First-principles data

Task: estimate the GAM result for NiRu2Ge2 (P4/mbm) (at a pressure of 5 GPa).
Answer: density of states N(E) averaged over approximately EF ± 0.2 eV 0.831 states/eV per atom

Task: estimate the PBEsol result for VPd3 (Fmmm) (+2% equibiaxial strain in (001), other strain components zero).
Answer: density of states N(E) averaged over approximately EF ± 0.4 eV 0.898 states/eV per atom, maximum spin magnetic moment on a single atom 0.960 μB and direction-averaged in-plane stress σip (positive for tension) 8.299 GPa

Q: What does MACE-MPA-0 (machine-learned potential) give for Ba2SrAlO (P4/mmm)?
A: The VRH shear modulus G is 23.88 GPa, the isotropic Young's modulus in the Voigt–Reuss–Hill (VRH) scheme is 58.42 GPa, the elastic stiffness coefficient c11 is 63.12 GPa, the elastic stiffness coefficient c12 is 15.80 GPa, the elastic stiffness coefficient c13 is 23.18 GPa and the elastic stiffness coefficient c33 is 67.20 GPa.

Task: estimate the r²SCAN result for Ga4SbAs3 (P63mc).
Answer: ΔHf -0.37 eV per atom

Q: What does MS-PBEl give for tetragonal BaCoS2?
A: The density of states N(E) averaged over approximately EF ± 0.2 eV is 0.551 states/eV per atom, the spin polarization near EF is -29.72 % and the maximum spin magnetic moment on a single atom is 1.691 μB.
When BaCoS2 (P4/nmm) is measured, the ordered moment is 3 μB (for Co, roughly, by neutron diffraction, on a powder).

Task: estimate the HSE06 result for Sn2ZrPbO6 (P4mm) (at 5 GPa) (remark: doubtful).
Answer: harmonic mean of the directional hole effective masses 0.688 m_e

Task: estimate the HSE06+D3 result for Xe (P63/mmc).
Answer: elastic stiffness coefficient c13 0.81 GPa, elastic stiffness coefficient c33 3.39 GPa, elastic stiffness coefficient c44 0.76 GPa and Voigt-Reuss-Hill Poisson ratio ν_VRH 0.277

Q: What does PBEsol give for Sr2Y2O2S3 (C2/m) (fixed Sr2Bi2O2S3 cell) (remark: doubtful)?
A: The electron effective mass is 0.68 m_e.

Q: What does LDA give for NbMo3Se6Te2 (P3m1)?
A: The density of states N(E) averaged over approximately EF ± 0.4 eV is 0.256 states/eV per atom.

Q: What does r²SCAN give for FeCoNi3 (R3m) (at a pressure of 4 GPa)?
A: The magnetic moment is 1.35 μB per atom.

Task: estimate the OFR2 result for MoCoGe (Pnma) (fixed NbCoGe cell).
Answer: density of states N(E) averaged over approximately EF ± 0.4 eV 0.886 states/eV per atom

Q: What does PBEsol+D3(BJ) give for AuZn2Pb (P4/mmm)?
A: The density of states N(E) averaged over approximately EF ± 0.2 eV is 0.352 states/eV per atom and the mean Fermi velocity ⟨vF⟩ is 10.76 10⁵ m/s.

Q: What does HSE06 give for Ag2CrS2F (P-3m1) (up-up-down-down magnetic structure)?
A: The computed band gap is 1.73 eV.

Q: What does HSE06 give for Rb3RhH6 (Fm-3m) (at 6 GPa)?
A: The electron effective mass is 0.55 m_e.

Q: What does PBEsol give for TiNbMoAl2 (P-1) (+1% uniaxial strain along [001])?
A: The atomic volume is 15.9 Å3/atom.

Q: What does LDA give for Hf2PtSe4Te2 (Cm)?
A: The computed Eg (direct) is 0.456 eV.

Q: What does r²SCAN give for Sc2InGa2N5 (I4mm)?
A: The a is 3.174 Å, the c-axis lattice parameter is 21.84 Å, the ρ_calc is 6.251 g cm⁻³ and the avg. NN distance rNN is 2.105 Å.

Q: What does EAM (force field) give for CoCu2Al4 (R-3m) (remark: doubtful: it relaxed to a cell whose proportions differ from the given one's by over 8%)?
A: The atomic volume is 14.5 Å3/atom.

Q: What does vdW-DF2 give for TiBr2I2 (Cmmm) (strained +1.8% in shear between [001] and [100])?
A: The computed Eg (direct) is 0.233 eV.

Task: estimate the MACE-MPA-0 (machine-learned potential) result for LaCuGe (P-6m2).
Answer: atomic volume 22.5 Å3/atom

Task: estimate the TM result for Zn5CuSiO8 (Immm).
Answer: maximum spin magnetic moment on a single atom 0.598 μB

Q: What does r²SCAN+SOC give for V5RuGe2 (P-4m2) (-2.4% uniaxial deformation along [100])?
A: The density of states N(E) averaged over approximately EF ± 0.2 eV is 0.517 states/eV per atom, the E(ε) − E(0) is 8.297 meV/atom and the longitudinal stress in uniaxial tension (+) or compression (−) is -8.576 GPa.

Task: estimate the PBEsol result for TiC (Cmmm).
Answer: ΔHf -0.15 eV per atom
Experimentally, TiC (NaCl type, Fm-3m) has a formation enthalpy of -185 kJ/mol (298 K).

Task: estimate the HISS result for CdAt2 (I-42d) (remark: without LO-TO splitting).
Answer: maximum zone-center phonon frequency (no LO-TO splitting) 132 cm^-1

Q: What does HSE06 give for AgAuGeO2 (C2/c)?
A: The computed Eg (direct) is 1.913 eV.

Q: What does PBEsol give for Mn2Sn (P-62m) (spin-restricted) (remark: doubtful)?
A: The total energy relative to the ferromagnetically initialized calculation is 308.1 meV per Mn atom.

Q: What does HSE06 give for ilmenite-type ZnSnO3 (R-3) (-3% uniaxial strain along [0001])?
A: The mean transverse normal strain is 0.651 %.

Task: estimate the rev-vdW-DF2 result for Nb3S2Te4 (P3m1) (at a pressure of 4.5 GPa).
Answer: computed band gap 0.00 eV

Task: estimate the rev-vdW-DF2 result for C14H10N2 (P21/c).
Answer: computed Eg (direct) 2.563 eV

Task: estimate the HSE12s result for NbMoAs4 (P2/m).
Answer: computed band gap 0.00 eV

Task: estimate the r²SCAN+D4 result for Cs2H2SSe (P-1) (at a pressure of 1.5 GPa).
Answer: atomic volume 26.0 Å3/atom

Q: What does PET-OMAD-S (machine-learned potential) give for ordered Hg0.5Zn0.5Se (P1) (Cm ordering, 58% unlike pairs)?
A: The atomic volume is 25.3 Å3/atom.